formula & symmetry & theory & result & measured \\
\hline
Bi2 Pb2 S1 Te4 & P-3m1 & HSE06+D3 & computed direct gap Eg^dir 0.72 eV; theoretical density 8.24 g/cm³; decomposition energy ΔEd (compound minus competing phases) 9 meV atom⁻¹ & - \\
Ba1 Ga1 La1 O4 & P2₁2₁2₁ & r2SCAN meta-GGA & computed direct gap Eg^dir 4.73 eV & - \\
beta-Ga2Se3 & Cc & HSE06 hybrid DFT & computed direct gap Eg^dir 2.10 eV; theoretical density 4.90 g/cm³; decomposition energy ΔEd (compound minus competing phases) -16 meV atom⁻¹ & band gap = 2.28 eV (optical absorption edge) \\
In1 O1 & I4/mmm & r2SCANh & computed direct gap Eg^dir 1.71 eV; computed electronic band gap Eg with SOC included 1.72 eV; theoretical density 6.02 g/cm³; decomposition energy ΔEd (compound minus competing phases) -8 meV atom⁻¹ & - \\